Simulation summary

Task: estimate the r2SCAN result for tetragonal Gd2CuO4 [No. 139].
Answer: V/N 12.8 Å^3/atom
When it is measured, the volume is 12.75 Å³/atom (diffraction).